Calculated properties

HSE06 predicts that HfTiO4 (P21212) has a calculated electronic band gap of 4.38 eV. When HfTiO4 (orthorhombic, Pbcn) is measured, the optical gap is 3.42 eV (film, as deposited, indirect allowed transition, XPS Hf:Ti 0.48:0.52, optical absorption). r2SCAN predicts that BiMg2N3 (C2/m) (no spin) has a calculated electronic band gap of 1.02 eV. r2SCAN gives Fe7Ni3 (C2/m) a calculated electronic band gap of 0.00 eV. revTPSS predicts that trigonal ScHf3N2 (P-3m1, No. 164) has a calculated electronic band gap of 0.00 eV. HSEsol gives tetragonal TiZn8Si7Sb16 (I-4, No. 82) a calculated electronic band gap of 0.99 eV. HSE06 predicts that hexagonal lithium cadmium borate has a calculated electronic band gap of 3.89 eV. HSE06 predicts that cubic CaPb31Se32 (Pm-3m, No. 221) has a calculated electronic band gap of 0.74 eV. HSE06 gives wolframite-type magnesium molybdate a calculated electronic band gap of 4.09 eV. In the lab, MgMoO4 (C2/m) shows an optical gap of 4.97 eV (the energy at which the edge's Urbach tails converge, from 100 to 500 K, by optical absorption, on a single crystal).